Calculated properties

rVV10 gives WMoS2Se2 (P2/m, no. 10) (remark: without LO-TO splitting) a highest zone-center phonon frequency of 410 cm⁻¹.

PET-MAD-S 1.6 (machine-learned potential) gives Mg3ZnN (Pm-3m, no. 221) a formation energy of -0.4 eV per atom.

LDA predicts that a (010)-oriented NiCu4Al2 surface (Cm, no. 8) (3.6 Å thick layer) (remark: doubtful) has a density of states within about 0.2 eV of the Fermi level of 0.523 states/eV per atom.

HSE06@PBE predicts that the (110) surface of LaSO (Cmce) (5.4 Å film) has a computed band gap of 3.2 eV. Measurements on LaSO (Cmce) find an optical gap of 2.56 eV (the onset of absorption within the sulphur pairs, at an unstated temperature, by diffuse reflectance, on a powder).

r²SCAN gives a (100)-oriented Si7C surface (I-42m, no. 121) (7.8 Å thick layer) a mean distance to the nearest neighbour of 2.111 Å, a distance between the film's outermost nuclei of 6.015 Å and a shortest distance between two atoms of 1.939 Å.

HSE06 gives a (100)-oriented Ba2Au2Sn surface (Immm, no. 71) (4.8 Å thick layer) (remark: doubtful: it includes the strain energy of another functional's geometry) a surface energy of 0.5 J/m².

PBEsol predicts that a (101) film of Ag2Cu3 (~8 Å thick) has a work function of 4.5 eV.

r²SCAN predicts that a sheet of AlOCl has an ionization potential of 8.5 eV.

LDA gives a silver substitutional on ruthenium (Ag_Ru) in CaRuRhC2 (I-4m2, no. 119) (on 1 of 5 sublattice sites) (remark: doubtful: it includes the strain energy of another functional's geometry) a substitution energy of 2.4 eV.

HISS gives a rubidium substitutional on barium (Rb_Ba) (12-fold site) in Ba3SrTa2O9 (P-3m1, no. 164) (11.1% Rb-doped) a computed widest gap near the Fermi level of 5.111 eV, a computed gap between filled and empty levels of 0.017 eV, a net spin moment of the cell of 1 μB and a largest spin moment on one atom of 0.141 μB.

PBE0@PBE gives a (010)-oriented Ge6TeSe5 surface (Cm, no. 8) (17.8 Å thick layer) a computed band gap of 1.6 eV.

HSE06 gives a tantalum substitutional on zirconium (Ta_Zr) (12-fold site) in Zr3TiRh4 (P4/mmm, no. 123) (on 1 of 12 sublattice sites) (remark: doubtful) a substitution energy of 0.6 eV.

r²SCAN predicts that ZrIr2In (I4/mmm) has a formation energy of -0.7 eV per atom.

r2SCAN+SOC gives a (110)-oriented YScAuAg surface (P4mm, no. 99) (9.7 Å thick layer) a work function of 3.4 eV.

MS0 predicts that Nb15ReRh16 (I4/mmm, no. 139) has a density of states within about 0.4 eV of the Fermi level of 0.741 states/eV per atom.

r2SCAN+rVV10 gives W3Mo2 (R-3m, no. 166) a computed band gap of 0.0 eV.

vdW-DF-cx gives Ta4SeS7 (Pm, no. 6) (remark: doubtful: the cells may differ in a second way, such as a distortion that only some of them made, so their differences needn't come from the stated change) a density of states within about 0.4 eV of the Fermi level of 0.513 states/eV per atom.

r2SCAN+SOC gives a neutral Rh-on-Y antisite in YRh2Sn (P63/mmc) (32-atom cell, from the pure elements) (remark: doubtful: it includes the strain energy of another functional's geometry) a formation energy of 2.9 eV.

r²SCAN gives neutral titanium on the silicon site (Ti_Si) (next to 6 Mo) in Ti2MoC2Si (P-6m2, no. 187) (48-atom supercell, referenced to the pure elements) a formation energy of 0.0 eV.

PBEsol predicts that the (10-10) surface of D019 Fe3Ga (P63/mmc) (8.8 Å film) has a work function of 4.8 eV.

r2SCAN+SOC gives a (010)-oriented Y6BiSe5 surface (C2/m, no. 12) (6.1 Å thick layer) a density of states within about 0.2 eV of the Fermi level of 0.643 states/eV per atom.

HSEsol gives a (110)-oriented HfZr4C4N surface (I4/mmm, no. 139) (4.6 Å thick layer) a computed band gap of 0.0 eV.

mBEEF predicts that a neutral tellurium self-interstitial (Te_i) in 2H-NbTe2 (P63/mmc, no. 194) (24-site supercell) has a density of states within about 0.4 eV of the Fermi level of 0.429 states/eV per atom.

r²SCAN gives Ge3Sn5 (Fmm2, no. 42) a lattice constant a of 8.795 Å, a lattice constant b of 8.831 Å, a lattice constant c of 12.51 Å, a density of 5.547 g/cm³, a mean distance to the nearest neighbour of 2.614 Å and a mean distance from Sn to its 4 nearest neighbours of 2.753 Å.